When a neutral titanium monovacancy (site 1 of 2) in Ti4SiC2As (No. 187) (periodic cell with 32 atoms) is calculated with r2SCAN meta-GGA, the density of states within about 0.4 eV of the Fermi energy is 0.440 states/eV per atom.

We ran PET-OMat-S (machine-learned potential) on a (001)-oriented Pt6Co5Mo surface (No. 71) (17.0 Å slab) and found that its surface energy σ is 2.13 J/m^2.

We ran SevenNet-l3i5 (machine-learned potential) on a substitutional aluminum impurity at the zinc site (next to 4 Te) in ordered Cd0.5Zn0.5S0.25Te0.75 (No. 6) (1 out of 8) and found that its ΔE_sub is -0.21 eV.

When neutral oxygen at an interstitial site in Ti4BaS8 (No. 166) (periodic cell with 26 atoms) is calculated with HSE06 hybrid DFT, the density of states within about 0.4 eV of the Fermi energy is 0.343 states/eV per atom.

We ran DFT (PBEsol) on a neutral zirconium monovacancy in Ga2PdPtZr2 (No. 187) (periodic cell with 36 atoms) and found that its density of states within about 0.4 eV of the Fermi energy is 0.608 states/eV per atom.

When Cl substituting for S (2-fold site) in InAlS2 (C2/m) (1 in 16) is calculated with r2SCAN meta-GGA, the unit-cell edge length a is 10.51 Å, the lattice parameter b is 5.881 Å, the lattice parameter c is 6.712 Å, the mean distance between the dopant and its 2 nearest neighbours is 2.306 Å and the ΔV_atom/V_atom is 1.453 %.

When hexagonal CdLiBO3 is calculated with r2SCAN meta-GGA, the calculated maximum bandgap in the neighbourhood of the Fermi energy is 2.736 eV and the calculated energy separation between the highest filled and lowest empty states is 2.736 eV.

We ran DFT (PBEsol) on the (110) surface of Ni4Zn (I4/m) (11.7 Å film) and found that its average distance from each atom to its closest neighbor is 2.411 Å, its distance between the top and bottom atomic planes of the slab is 10.70 Å and its shortest nearest-neighbor distance is 2.354 Å.

When a (100)-oriented AgW surface (No. 67) (9.4 Å slab) is calculated with MACE-MPA-0 (machine-learned potential), the surface energy σ is 1.83 J/m^2.

We ran r2SCAN+SOC on B substituting for Si (site 1 of 4) in Ge2Si2C (Imm2) (1 in 20) (remark: doubtful: it includes the strain energy of another functional's geometry) and found that its ΔE_sub is -0.48 eV.

When a neutral Cd interstitial in CdHg2SeTe2 (Cm) (36-atom cell) is calculated with HSE06 hybrid DFT, the calculated energy separation between the highest filled and lowest empty states is 0.000 eV.

When Nb5Ge (No. 65) is calculated with SevenNet-l3i5 (machine-learned potential) (remark: doubtful: it relaxed to a cell whose proportions differ from the given one's by over 8%), the compression modulus is 171 GPa.

When Cd substituting for Ni in B20 NiSi (P213) (1 in 16) is calculated with BEEF-vdW (remark: doubtful: the average over energy may be far from the value at the Fermi level itself, and can even change the other way), the density of states within about 0.4 eV of the Fermi energy is 0.415 states/eV per atom.

We ran DFT (PBEsol) on a (11-20)-oriented CuSr2O2Br surface (No. 166) (4.0 Å slab) and found that its conduction band minimum below the vacuum level is 1.68 eV.

When a (0001)-oriented hexagonal YH3O3 surface (No. 176) (7.0 Å slab) is calculated with r2SCAN meta-GGA, the ionization potential (IP) is 5.77 eV.

We ran PET-MAD-S 1.6 (machine-learned potential) on K3Ag5F8 (Amm2) and found that its atomic volume is 15.9 Å³ per atom.

We ran r2SCAN meta-GGA on a substitutional platinum impurity at the nickel site in Ni2SiO4 spinel (1 out of 8) and found that its ΔE_sub is 4.37 eV.

We ran WC on a substitutional gold impurity at the iridium site (14-fold site) in Ir4Zr3 (No. 148) (1 out of 16) and found that its density of states within about 0.4 eV of the Fermi energy is 0.585 states/eV per atom.

We ran HISS on a (110)-oriented Sn3Pb3SeTe5 surface (No. 10) (11.6 Å slab) and found that its ionization potential (IP) is 4.71 eV.

When MgPSe3 (No. 148) is calculated with rVV10, the atomic volume is 24.4 Å³ per atom. Experiment gives MgPSe3 (R-3) a volume of 23.91 Å³/atom (diffraction).

We ran MACE-MPA-0 (machine-learned potential) on a (010)-oriented monoclinic Bi2Rh surface (10.2 Å slab) and found that its surface energy σ is 0.62 J/m^2.

We ran GAM on a substitutional sulfur impurity at the antimony site in Mn2SrSb2 (No. 164) (1 out of 12) (remark: doubtful) and found that its net μ_spin per cell is 0.239 Bohr magnetons and its highest spin magnetic moment among all atomic sites is 4.200 Bohr magnetons.

We ran HSE12 on AlZnLa (No. 44) (remark: doubtful: the average over energy may be far from the value at the Fermi level itself, and can even change the other way) and found that its density of states within about 0.4 eV of the Fermi energy is 0.369 states/eV per atom.

We ran HSE06 hybrid DFT on a thin film exposing the (10-10) face of Ni5Mn (approximately 7 Å in thickness, {11-20}-oriented in the parent hexagonal frame, cobalt in place of the outermost nickel) and found that its magnetic moment per atom is 1.68 μB per atom.